DFT results

formula  symmetry  system  functional  remark  result  measured
Yb2SO  P4/mmm, No. 123  +2% (001) biaxial strain  r²SCAN0  -  calculated minimum vertical band gap 1.385 eV  -
SrAgNiAs2  I-4m2, No. 119  -  PBEsol  -  volume 19.1 Å^3/atom  -
ordered Cd0.25Zn0.75Se0.125S0.625Te0.25  Cmm2, No. 35  -1% (001) biaxial strain  HSE06@PBE  -  calculated minimum vertical band gap 1.642 eV  -
Pt2Cu3Al3  P-6m2  -  MACE-MPA-0 (machine-learned potential)  -  volume 15.0 Å^3/atom  -
zincblende BAs  -  -2.4% equibiaxial strain in (001), other strain components zero  RPBE  without LO-TO splitting  highest phonon wavenumber at q = 0 (without LO–TO splitting) 694 cm⁻¹  unstrained BAs (zinc blende, F-43m): highest zone-centre phonon = 697.7 cm⁻¹ (single crystal, Raman spectroscopy)
SnPtS2Se2  -  sheet, +2.4% biaxial strain in its plane  PBE  doubtful  valence band maximum below the vacuum level 6.10 eV  -
Ba2BiTaO6  R-3, No. 148  -3% equibiaxial strain in (0001), other strain components zero  HSE06@PBE  -  calculated E_gap 3.62 eV  Ba2BiTaO6 (R-3): band gap = 3.2 eV (film, 40 nm, optical absorption)
HfTa2W2C5  Imm2, No. 44  uniaxially strained by +2.4% along [010], zero transverse strain  r2SCAN  -  average DOS within approximately ±0.2 eV of the Fermi level 0.399 states/eV per atom; strain energy E_s 11.71 meV atom⁻¹; uniaxial normal stress (compression negative) 13.92 GPa  -
In2PAs  Cm  +1% uniaxial strain along [100]  PBE  -  unit cell dimension a 22.53 angstrom; lattice constant b 4.281 angstrom; cell parameter along the c axis 7.443 angstrom; ρ 4.950 g/cm^3; mean nearest-neighbour distance 2.616 angstrom; shortest P nearest-neighbour distance 2.589 angstrom  -
vacancy-ordered double perovskite Cs2SnI6  -  +1% [001] uniaxial strain  PBEsol  -  strain energy E_s 0.022 meV atom⁻¹; uniaxial normal stress (compression negative) 0.051 GPa  -
Ta6CAsN4  Pm, No. 6  -  revPBE  -  average DOS within approximately ±0.4 eV of the Fermi level 0.206 states/eV per atom  -
Ti2N2O  Cmc21, No. 36  -  PBEsol  -  E_form -1.92 eV atom⁻¹  -
W2NbC3  Immm, No. 71  -  PET-OMAD-S (machine-learned potential)  without LO-TO splitting  highest phonon wavenumber at q = 0 (without LO–TO splitting) 664 cm⁻¹  -
ordered In0.25Ga0.25Al0.5As0.75Sb0.25  P21, No. 4  under 1.5 GPa  PW91  -  calculated minimum vertical band gap 0.640 eV  -
ordered Mg0.5Zn0.5O  R-3m, No. 166  -  LDA  -  energy relative to the R3m phase -38.63 meV atom⁻¹  -
CdHgS2  Cm  -0.5% uniaxial strain along [100]  HSE06@PBE  -  calculated minimum vertical band gap 1.188 eV  -
Co3Ni4Cu  P4mm, No. 99  -  PET-OMat-S (machine-learned potential)  -  E_form 0.03 eV atom⁻¹  -
ordered In0.5Ga0.5As0.5P0.5  Pmm2, No. 25  -  PBE  -  ρ 4.826 g/cm^3; mean nearest-neighbour distance 2.485 angstrom; unit cell dimension a 4.108 angstrom; lattice constant b 4.136 angstrom; cell parameter along the c axis 5.881 angstrom; P-site bond length averaged over the 4 nearest neighbours 2.503 angstrom  -
alpha-quartz SiO2  P3221  at 4.5 GPa  LDA  -  wavenumber of the lowest-lying optical phonon at the Brillouin zone centre (negative if imaginary) 144.9 cm⁻¹; ε_∞ (isotropic average) 2.672; isotropically averaged refractive index n(λ → ∞) 1.635; extraordinary minus ordinary refractive index 0.013  SiO2 (quartz, P3121) at ambient pressure: refractive index = 1.55 (average index), size of the birefringence = 0.009 (amethyst quartz); SiO2 (α-quartz, P3121) at ambient pressure: electronic permittivity = 2.4
In  Pm-3m, No. 221  -  LDA  -  average DOS within approximately ±0.2 eV of the Fermi level 0.513 states/eV per atom; mean carrier speed at the Fermi energy 13.72 10⁵ m/s; C11 108.2 GPa; C12 14.10 GPa; C44 -5.11 GPa  -
CoPt4Pd3Si8  Pm, No. 6  -  r2SCAN  -  calculated E_gap 0.00 eV  -
BaPbSn2O6  P4/mmm  -1.6% biaxial strain in the (001) plane  HSE06@PBE  -  calculated minimum vertical band gap 3.315 eV  -
VTaC2  P4/mmm, No. 123  -  SevenNet-l3i5 (machine-learned potential)  without LO-TO splitting  highest phonon wavenumber at q = 0 (without LO–TO splitting) 674 cm⁻¹  -
Sb2Te3  R-3m, No. 166  -  PBE+D3(BJ)  -  volume 31.4 Å^3/atom  volume = 31.24 Å³/atom (diffraction)
Mn4NiZn5  Cmmm  +3% biaxial strain in the (001) plane  PBEsol  -  average DOS within approximately ±0.2 eV of the Fermi level 0.654 states/eV per atom; near-E_F spin polarization -31.79 %; largest atomic spin magnetic moment 2.862 μB; average in-plane stress (σ_xx + σ_yy)/2 (tensile > 0) 1.392 GPa  -
ordered Ge0.5Si2.5N4  I-4, No. 82  +3% equibiaxial strain in (001), other strain components zero  PBE  doubtful  directionally averaged hole effective mass (harmonic mean) 1.415 m₀; strain energy E_s 28.53 meV atom⁻¹  -
Zr2PtNi  Amm2, No. 38  -0.75% (001) biaxial strain  PBEsol  -  longest Ni bond length in the first coordination shell 2.913 angstrom; (001) out-of-plane strain 0.730 %  -
ordered InTe0.25Se0.25S0.5  P3m1, No. 156  -  HSE06@PBE  -  calculated minimum vertical band gap 0.815 eV  -
RhCo  R-3m  -  PW91  not the ground state  magnetic moment 0.95 μB/atom  -
HfTiNbN3  I4mm, No. 107  -  PBEsol  -  unit cell dimension a 3.093 angstrom; cell parameter along the c axis 13.17 angstrom; ρ 9.523 g/cm^3; mean nearest-neighbour distance 2.125 angstrom; shortest Ti nearest-neighbour distance 2.098 angstrom; longest Ti bond length in the first coordination shell 2.277 angstrom  -
BaSrHfZrO6  P2/m  at 6 GPa  SCAN  -  calculated E_gap 3.94 eV  -
NbMo5  Cmmm, No. 65  -  LDA  -  volume 15.4 Å^3/atom  -